Calculated properties

compound	symmetry	case	theory	remark	theoretical band gap Eg [eV]	experiment
monoclinic BaSbO3	C2/m, monoclinic	-	HSE06	-	1.6	BaSbO3 (breathing-distorted cubic perovskite, Fm-3m): smallest direct gap 2.54 eV (powder, 300 K, diffuse reflectance spectroscopy)
tetragonal Mn2Hf2CSi2	I4/mmm, tetragonal	without spin polarization	HSE06	-	0.0	-
tetragonal BaCuZnGe2	I-4m2, tetragonal	-	HSE06	-	0.0	-
orthorhombic Nb3Zr2W3	Immm, orthorhombic	-	HSE06	-	0.0	-
tetragonal YPd5Se	P4/mmm, tetragonal	ε_[001] = -1.5%, uniaxial	HSE06	-	0.0	-
tetragonal Ag3Cu2F7	I4/mmm, tetragonal	P = 16 GPa	MS2	-	0.0	-
monoclinic CuNCO	Pm, monoclinic	-	GW (G0W0 from HSE06)	-	2.5	-
tetragonal BaSc2HfO6	P4/mmm, tetragonal	-	r²SCAN0	-	3.7	-
tetragonal TeI4	I4_1/amd, tetragonal	ε_[001] = +2.25%, uniaxial	PBE0@PBE	-	3.1	-
tetragonal Hf3VCo4	P4/mmm, tetragonal	-	HSEsol	-	0.0	-
LaIn2BiSe4	P2/m	+2.4% biaxial strain in the (010) plane	r2SCAN	-	0.4	-
Ca3In2O6	I4/mmm	-	WC	-	1.0	-
Ca5PdAu4	P4/mmm	-	HISS	-	0.0	-
rhombohedral NbW2Mo3Co7	R3m, rhombohedral	-	mBEEF	-	0.0	-
AgInSeTe	R3m	-	HSE06	-	0.0	-
orthorhombic HfZr2Pt4Bi4	Aem2, orthorhombic	-	r2SCAN	doubtful	0.5	-
triclinic ordered Mg0.8Zn0.2S0.2Se0.8	P1, triclinic	ε = -3% along [001], all other strain components zero	DD-RSH-CAM	-	4.2	-
In3Al2P5	C2/m	+2.4% biaxial strain in the (001) plane, other dimensions held	r2SCAN	-	0.0	In3Al2P5 (alloy, P63mc): band gap 2.23 eV (nanostructure, 300 K, photoluminescence)
CuAu-I-type PtMn	-	ε_[100] = +2.25%, uniaxial	PBEsol+DMFT	-	0.0	unstrained PtMn (P4/mmm): band gap 0 eV (metallic, no gap)
tetragonal Au5AgSb	P4/mmm, tetragonal	biaxially strained by -1.5% in the (100) plane	HSE06	-	0.0	-
Mg4Cd2STe5	P3m1	-	HSE06	-	0.4	-
tetragonal HfZnPd6	P4/mmm, tetragonal	-	HSE06	-	0.0	-
AuInSe2	R-3m	-	r2SCAN	-	0.0	-
Gd3Pt2AuIn3	P-62m	-	v2-sregTM	-	0.0	-
rock-salt CdS	Fm-3m	-	r²SCAN0	-	2.2	CdS (phase not stated): band gap 2.43 eV (298 K, direct, bulk value)
cubic CeLi2In	Fm-3m, cubic	-	PBEsol+SOC	-	0.0	-
monoclinic C12H6N2O2S	P2_1/c, monoclinic	-	r²SCAN+D4	-	2.2	-
Sn4Si9C	Cm	+0.8% uniaxial strain along [001]	BEEF-vdW	-	0.0	-
BaGe2As2	P42mc	+3% shear strain between [001] and [100]	HSE06	-	0.7	-
CaMgAuSi2	I-4m2	-	PBEsol	-	0.0	-
CdHg2Te3	Cmc21	-	r²SCANh	-	0.5	-
tetragonal CoSnF6	I4/m, tetragonal	opposite spins on successive (101) layers	evGW0@r²SCAN	doubtful: the cells may differ in a second way, such as a distortion that only some of them made, so their differences needn't come from the stated change	5.4	-